First-principles data

tetragonal Pb2MnO4 (P-42_1c); r2SCAN+U; atomic volume 15.3 A^3/atom [measured: volume = 14.98 Å³/atom (diffraction)]
CaCo2O4 (Fd-3m); DFT-r2SCAN; net spin moment 0.00 μ_B/atom
Co3RuGa4 (I4/mmm); DFT-PBEsol; mass per unit volume 9.65 g cm⁻³; ΔE vs. competing phases 2 meV per atom; electronic DOS g(E_F) 0.32 per eV per atom
tetragonal Sc6Mg2Zn (I4/mmm); DFT (LDA); E_f -0.08 eV per atom
orthorhombic CuTa3O8 (Ibam); DFT-r2SCAN; K_0 222 GPa
monoclinic La4IrO7 (C2/m); DFT-r2SCAN; plasma energy (minimum over polarisation directions) 0.05 eV; plasma frequency anisotropy ω_p,mid/ω_p,max along the principal axes 0.05; solar-weighted absorptance of a planar surface 76 %; light transmittance τ_v of a layer of thickness 10 nm under daylight illumination 89 %; plasmonic quality factor −ε_1/ε_2 at 633 nm 0.00; R(633 nm) 14 %
chalcopyrite BeSiP2, carriers: electrons; a model fitted to full electron-phonon transport (PBEsol, on bands fitted to HSE06's); n-type PF_max (averaged over directions, model fitted to full electron-phonon matrix elements) 58 μW/(cm K²)
rhombohedral YSc2ZrTiN5 (R3m); DFT-r2SCAN; E_f -2.00 eV per atom
(001)-oriented monoclinic RbPd2P2 surface (C2/c); DFT-r2SCAN; specific surface energy 0.34 J/m²
tetragonal Ta7Fe17Ga8 (I4mm); DFT-r2SCAN; maximum on-site magnetic moment 2.58 Bohr magnetons; saturation magnetization 0.06 T; magnitude of the spin polarisation P at the Fermi energy 4 %; energy of the lowest non-ferromagnetic order relative to the ferromagnetic state -86 meV per magnetic atom
tetragonal K5(O2)Br3 (P4/mmm); r2SCAN+rVV10; E_f -1.65 eV per atom
triclinic InGaAl5Sb6As (P1); DFT-r2SCAN; shear modulus μ 33 GPa; tensile modulus 82 GPa
(2-1-12)-oriented trigonal Cu5Zn3FeS9 surface (P31m); DFT-r2SCAN; specific surface energy 0.58 J/m²
TlBaLaSc2Se2S4 (Cmmm); DFT-HSE06; calculated direct gap E_g^dir 1.97 eV
orthorhombic Ca2YNi (Cmcm); DFT-r2SCAN; spin polarization P of the electric current (P < 0 for minority spin) 0.00 %; minimum plasma energy ħω_p over all directions 2.42 eV; maximum plasma frequency over all directions 3.05 eV; ρ_0λ 23.1 10⁻¹⁶ Ω m²; ρλ along the best axis 20.5 10⁻¹⁶ Ω m²; resistivity–mean free path product along the least favorable axis 29.0 10⁻¹⁶ Ω m²
orthorhombic InSbSe3 (Pnma); a thermal average over PBEsol's bands (fitted to HSE06's, with spin-orbit coupling); n-type conductivity effective mass from HSE06 bands 0.369 m_0
1T-SnSe2 (P-3m1); MPB, on r2SCAN with the gap of HSE06 (remark: the shortest wavelength that was tried); short-wavelength limit of anomalous group-velocity dispersion in a waveguide 1244 nm
cubic Ca8Pd7Ag (Pm-3m); DFT-PBEsol; mass per unit volume 5.74 g cm⁻³; ΔE vs. competing phases 19 meV per atom; electronic DOS g(E_F) 0.38 per eV per atom
K3SrTe (P4/nmm); DFT-r2SCAN; reflectivity at 58.4 nm (TDDFT) 0.50 %; reflectivity at 30.4 nm (TDDFT) 0.17 %; inverse absorption coefficient α⁻¹ at 58.4 nm from time-dependent density functional theory 38.5 nm; inverse absorption coefficient α⁻¹ at 30.4 nm from time-dependent density functional theory 81.2 nm
monoclinic InSb2Se (C2/m); optB86b-vdW; net spin moment 0.00 μ_B/atom
monoclinic Sr2LuTaS6 (P2_1/c); DFT-HSE06; E_f -1.85 eV per atom
tetragonal HfVSi (P4/nmm); DFT-r2SCAN; E_f -0.78 eV per atom
cubic hafnium(IV) nitride, temperature: 300, carriers: electrons, doping: 19; DFT-r2SCAN; AMSET electron mobility along the second-best axis at 300 K 304 cm² V⁻¹ s⁻¹; ratio of POP to total scattering rate for electrons in the pristine crystal at T = 300 K 95 %; polar optical phonon scattering rate of electrons in the pure crystal at 300 K 13.3 per ps; AMSET carrier mobility at an n-type doping level of 10¹⁹ cm⁻³ and T = 300 K 275 cm² V⁻¹ s⁻¹; AMSET n-type conductivity at 300 K for n = 10¹⁹ cm⁻³ 440 S/cm; maximum n-type power factor along the best axis at 300 K (AMSET) 17.0 μW/(cm K²)
(110)-oriented tetragonal PbLa10S16 surface (P-4), another cut; DFT-r2SCAN; specific surface energy 0.65 J/m²
monoclinic NiTh2Te6 (Pm); DFT-r2SCAN; shear modulus μ 26 GPa; tensile modulus 67 GPa
cubic HfO2 (Fm-3m), wavelength: 213, thickness: 1200, diameter: 40, bias: 3, gap: HSE06, bands: semilocal; AMSET (on r2SCAN's bands); electron mobility in the photodiode 56.0 cm² V⁻¹ s⁻¹; hole mobility in the photodiode 66.5 cm² V⁻¹ s⁻¹
orthorhombic Cu2SiO3 (Pmmn); r2SCAN+U+rVV10; mass per unit volume 5.40 g cm⁻³; ΔE vs. competing phases 200 meV per atom
Ca3NiH (Cmcm); DFT-r2SCAN; E_f -0.15 eV per atom
orthorhombic ruthenium ditelluride, temperature: 300, bands: hse06, carriers: electrons, doping: 19; AMSET without the carriers' screening of phonons (r2SCAN's bands fitted to HSE06's, with spin-orbit coupling); AMSET thermopower at n = 10¹⁹ cm⁻³ and T = 300 K -272 μV K⁻¹; n-type PF_max at 300 K calculated with AMSET 35.5 μW/(cm K²); maximum n-type power factor along the best axis at 300 K (AMSET) 42.3 μW/(cm K²); n-type power factor anisotropy at 300 K (AMSET, best-axis peak over worst-axis value at the same doping) 1.5; zT_max (n-type, 300 K, assumed κ_lat) 0.36
(10-1)-oriented monoclinic nitryl fluoride surface (C2/c); r2SCAN+rVV10; specific surface energy 0.11 J/m²
rhombohedral CdZnGe2O6 (R3), temperature: 300, bands: hse06, carriers: electrons, doping: 19; perturbation theory (r2SCAN); electronic relative permittivity ε_el provided to AMSET 4.5
rhombohedral NiPtO3 (R-3), temperature: 300; DFT-HSE06; proportion of heat-carrying phonon scattering due to 4-phonon interactions at 300 K (Peierls-Boltzmann equation, HSE06 hybrid functional) 5.1 %; phonon mean free path at 50% cumulative lattice thermal conductivity at 300 K (BTE, HSE06) 118.2 nm